Computed values

TbAgCu4 (F-43m), Li substituting for Ag, 1 in 4 by GGA-PBEsol -> average DOS within approximately ±0.4 eV of the Fermi level 1.471 states/eV per atom, spin polarisation in the vicinity of the Fermi level -68.06 %, net spin magnetic moment per cell 23.82 μ_B, largest local spin magnetic moment μ$_{spin}$ 5.920 μ_B
Co$_{2}$FeSi (Fm-3m) by DFT-LDA -> average DOS within approximately ±0.4 eV of the Fermi level 1.269 states/eV per atom, spin polarisation in the vicinity of the Fermi level -65.71 %, largest local spin magnetic moment μ$_{spin}$ 2.574 μ_B [observed: ordered moment = 2.6 μB (L2_1 full Heusler, for Fe, 300 K, XMCD at L2)]
ZrTa$_{5}$Al$_{2}$C$_{4}$ (P-3m1) by HSE06 hybrid DFT -> average DOS within approximately ±0.4 eV of the Fermi level 0.200 states/eV per atom
Sc$_{2}$CoSi$_{2}$ (P4/mbm) by r2SCAN meta-GGA -> average DOS within approximately ±0.4 eV of the Fermi level 0.658 states/eV per atom
CaTi$_{2}$O$_{4}$ (Cmcm), sodium replacing titanium, 25% Na-doped by r2SCAN meta-GGA -> average DOS within approximately ±0.4 eV of the Fermi level 0.063 states/eV per atom
Y$_{3}$ZrO (Pm-3m), neutral zirconium vacancy, 40-atom supercell by OFR2 -> average DOS within approximately ±0.4 eV of the Fermi level 1.147 states/eV per atom
Ca$_{3}$ZrTa$_{3}$N$_{8}$ (R-3m), neutral tantalum vacancy, 30-atom supercell by GGA-PBEsol -> average DOS within approximately ±0.4 eV of the Fermi level 0.316 states/eV per atom
ZrMoSe$_{3}$Te (P3m1), phosphorus replacing selenium (site 3 of 3), substituted fraction x = 1/12 by rVV10 -> average DOS within approximately ±0.4 eV of the Fermi level 0.415 states/eV per atom
VSi$_{2}$ (I4/mmm) by r2SCAN+SOC -> average DOS within approximately ±0.4 eV of the Fermi level 0.401 states/eV per atom
YHfGe (P4/nmm), Ti substituting for Hf, 1 in 8 by r2SCAN+SOC -> average DOS within approximately ±0.4 eV of the Fermi level 0.719 states/eV per atom
VFe2Ni (P4/mmm) by GGA-PBEsol (remark: doubtful) -> average DOS within approximately ±0.4 eV of the Fermi level 0.887 states/eV per atom, spin polarisation in the vicinity of the Fermi level -31.25 %, largest local spin magnetic moment μ$_{spin}$ 1.648 μ_B
Au$_{5}$Sn (R32), rhenium replacing tin, substituted fraction x = 1/4 by GGA-PBEsol -> average DOS within approximately ±0.4 eV of the Fermi level 0.437 states/eV per atom
Ta$_{4}$Se$_{3}$S$_{5}$ (Cm) by HSE06+D3(BJ) -> average DOS within approximately ±0.4 eV of the Fermi level 0.347 states/eV per atom, energy relative to the composition-weighted average of TaSe$_{2}$ and TaS$_{2}$ in their R-3m forms 0.859 meV per atom
Ca$_{4}$Mg$_{3}$ (R-3) by GGA-PBEsol -> average DOS within approximately ±0.4 eV of the Fermi level 0.900 states/eV per atom, G$_{VRH}$ 10.39 GPa, E$_{Hill}$ 27.29 GPa, C$_{11}$ 48.40 GPa, C$_{12}$ 15.41 GPa, C$_{13}$ 9.77 GPa
Nb2WMoS8 (Pm), Bi substituting for Nb (site 1 of 2), 1 in 4 by optB88-vdW -> average DOS within approximately ±0.4 eV of the Fermi level 0.402 states/eV per atom
Sc6InGa5 (Immm), neutral Sc vacancy (next to 6 Ga, 2 In and 6 Sc), 24-atom cell by HISS -> average DOS within approximately ±0.4 eV of the Fermi level 0.434 states/eV per atom
YScCu2Ga2 (P-3m1) by GGA-PBEsol -> average DOS within approximately ±0.4 eV of the Fermi level 0.566 states/eV per atom
TcF$_{2}$Cl$_{2}$ (Cmmm), neutral chlorine-on-technetium antisite, 30-atom supercell by r2SCAN-L -> average DOS within approximately ±0.4 eV of the Fermi level 0.874 states/eV per atom
CoPt4Ni3 (C2/m), neutral Ni vacancy (next to 2 Co, 4 Ni and 6 Pt), 24-atom cell by HSEsol -> average DOS within approximately ±0.4 eV of the Fermi level 0.322 states/eV per atom, spin polarisation in the vicinity of the Fermi level -12.95 %, net spin magnetic moment per cell 17.46 μ_B, largest local spin magnetic moment μ$_{spin}$ 2.330 μ_B
Co2Pd7Ni5 (P3m1) by GGA-PBEsol -> average DOS within approximately ±0.4 eV of the Fermi level 1.413 states/eV per atom, spin polarisation in the vicinity of the Fermi level -59.15 %, largest local spin magnetic moment μ$_{spin}$ 2.018 μ_B
Au6Si (P4/mmm), neutral N interstitial, 28-atom cell by r2SCAN+D4 -> average DOS within approximately ±0.4 eV of the Fermi level 0.288 states/eV per atom
ScIr$_{6}$Si$_{4}$ (P-6m2) by r2SCAN+rVV10 -> average DOS within approximately ±0.4 eV of the Fermi level 0.319 states/eV per atom
Ni$_{4}$Ag$_{3}$In$_{3}$ (P-3m1), neutral indium-on-silver antisite (11-fold site), 30-atom supercell by GGA-PBEsol -> average DOS within approximately ±0.4 eV of the Fermi level 0.574 states/eV per atom
Au12Ag3Cu (P4/mmm) by GGA-PBEsol -> average DOS within approximately ±0.4 eV of the Fermi level 0.288 states/eV per atom
FePt (Pmma) by r2SCAN meta-GGA -> average DOS within approximately ±0.4 eV of the Fermi level 0.697 states/eV per atom, largest local spin magnetic moment μ$_{spin}$ 3.244 μ_B [observed: FePt (CuAuI type, P4/mmm): ordered moment = 2.8 μB (for Fe, 300 K, ordered, moment parallel to c, neutron diffraction)]
Rh$_{2}$Cu$_{5}$ (P-1), neutral copper vacancy (next to 9 Cu and 3 Rh), 28-atom supercell by HSE06 hybrid DFT -> average DOS within approximately ±0.4 eV of the Fermi level 0.537 states/eV per atom
Ti$_{4}$TaC$_{4}$ (I4/m) by GGA-PBEsol -> average DOS within approximately ±0.4 eV of the Fermi level 0.363 states/eV per atom
Pd$_{5}$Au (C2/m), neutral gold-on-palladium antisite (site 3 of 3), 36-atom supercell by r2SCAN meta-GGA -> average DOS within approximately ±0.4 eV of the Fermi level 1.452 states/eV per atom
Ba3Sr4 (I4/mmm), La substituting for Sr (next to 6 Ba and 8 Sr), 1 in 20 by GGA-PBEsol -> average DOS within approximately ±0.4 eV of the Fermi level 1.410 states/eV per atom
Hf$_{3}$ZrO (P1), carbon replacing oxygen (next to 5 Hf and 1 Zr), substituted fraction x = 1/6 by r2SCAN meta-GGA -> average DOS within approximately ±0.4 eV of the Fermi level 0.553 states/eV per atom
ε-TaN (P-62m), nickel replacing tantalum (6-fold site), substituted fraction x = 1/18 by r2SCAN+rVV10 -> average DOS within approximately ±0.4 eV of the Fermi level 0.155 states/eV per atom, spin polarisation in the vicinity of the Fermi level 6.46 %, net spin magnetic moment per cell 1.161 μ_B, largest local spin magnetic moment μ$_{spin}$ 1.023 μ_B
Si$_{2}$GeSn (R-3m), antimony replacing silicon (next to 3 Ge and 1 Sn), substituted fraction x = 1/16 by MS-B86bl -> average DOS within approximately ±0.4 eV of the Fermi level 0.164 states/eV per atom